formula; space group; system; observed; theory; mean atomic volume [Å3/atom]
wurtzite GaAs; P63mc; (11-20) plane strained biaxially by -0.5%; unstrained GaAs (F-43m): volume = 22.59 Å³/atom (diffraction); PET-OMAD-S (machine-learned potential); 22.6
Li2SnGeBr6; R3; -; -; MACE-MPA-0+D3(BJ) (machine-learned potential); 27.5
AlGa3N3P; Cm; -; -; PET-MAD-S 1.6 (machine-learned potential); 13.1
BePb2SnTe4; P2/m; -; -; PBEsol; 28.9
Cu2CdSnSe3Te; Cm; (010) plane strained biaxially by -0.5%; -; r²SCAN; 25.8
MnFe2ZnN; P4/mmm; (110) plane strained biaxially by -1%; -; PBEsol; 10.1
BaWF6; Fm-3m; -2% uniaxial strain along [001]; -; SevenNet-l3i5 (machine-learned potential); 24.3
ordered In0.5Ga0.5As; R3m; -; -; PBEsol; 25.4
cubic LaAlO3; Pm-3m; -; volume = 11.11 Å³/atom (diffraction); OFR2; 10.7
ordered CdS0.2Te0.8; I-4m2; -; -; LDA; 31.1
AgNi2VS4; P-42m; [110] axis strained uniaxially by +1.2%; -; HSE06; 22.2
Pb2Sn2Se2STe; Cm; +1% biaxial strain in the (001) plane; -; r²SCAN; 29.4